First-principles data

[DFT-r2SCAN] W3Re (No. 71), +4.5% axial strain along [001] at fixed cross-section: lowest zone-centre optic mode frequency (negative when imaginary) = 83.26 1/cm
[DFT-HSE06] Al2PAs (P-4m2): calculated band gap E_g = 2.08 eV
[PBE+D3(BJ)] Sb2SSeTe (No. 160), ε_biax = -0.75% in the (0001) plane: out-of-plane strain ε_⊥ for the (0001) orientation = 0.820 %
[DFT-PBEsol] Ag4Bi (No. 68), at p = 1 GPa: electronic density of states near the Fermi level (within about 0.2 eV) = 0.317 states/eV per atom
[PW91] Ta3WC4 (P2/m) (remark: doubtful: it includes the strain energy of another functional's geometry): energy difference ΔE with respect to the C2/m arrangement having 42% dissimilar-atom pairs = 1.338 meV per atom
[DFT-PBEsol] LaN3O6 (R3m), -3.6% biaxial strain in the (0001) plane, other dimensions held: mean nearest-neighbour (NN) spacing = 1.379 Å, shortest O–neighbor distance in the first coordination shell = 1.251 Å, distance from O to its farthest first-shell neighbor = 1.259 Å
[GW (G₀W₀@PBE)] MgSiN2 (No. 160), ε_biax = +3% in the (0001) plane: calculated E_g (direct) = 2.594 eV; vs observed: MgSiN2 (Pna21): smallest direct gap 6.35 eV (film, optical transmittance)
[DFT-PBE] Pb4SSe3 (Pmmm): E_form = -0.56 eV atom⁻¹